- Pb4C3Ge (space group Amm2), -1% biaxial strain in the (010) plane: rev-vdW-DF2 theoretical band gap 0.00 eV
- Al₂Cs₂Br₃Cl₃ (space group Fmm2): HSE06@PBE theoretical band gap 2.01 eV
- PdSe2 (space group Pa-3): MACE-MPA-0 (machine-learned potential) volume 20.4 Å³/atom [experiment: PdSe2 (Pbca): volume = 21.20 Å³/atom (diffraction)]
- NiPt (space group P6̄m2): EAM (force field) volume 12.5 Å³/atom
- AlV₃O₆ (space group R3): DFT (PBE) volume 20.0 Å³/atom
- Lu₄AsPSe₃ (space group P6̄m2): PET-MAD-S 1.6 (machine-learned potential) elastic constant C44 11.48 GPa, Poisson's ratio (Hill average) 0.365, longitudinal speed of sound in a polycrystal 3.557 km/s, transverse speed of sound in a polycrystal 1.639 km/s, elastic Debye temperature 186.3 K
- Bi₅SbS₉, 2D form: DFT (PBEsol) ionization potential 6.11 eV
- ordered Si₀.₅Ge₀.₂₅Sn₀.₂₅ (space group P3m1), uniaxial strain ε = -1.6% along [112̄0]: DFT (PBEsol) volume 23.8 Å³/atom
- InCr₂ (space group I4/mmm), under +3.6% shear between [100] and [001]: PET-MAD-S 1.6 (machine-learned potential) energy relative to the unstrained cell 2.557 meV/atom, shear stress 1.800 GPa
- CuCo₂ (space group I4/mcm): DFT-LDA magnetic moment 1.08 μB/atom
- BiMn₂SmTb₄ (space group I4/mcm): DFT (PBE) formation energy -0.14 eV/atom
- AlCuAg₂ (space group C2/c): EAM (force field) elastic Debye temperature 293.4 K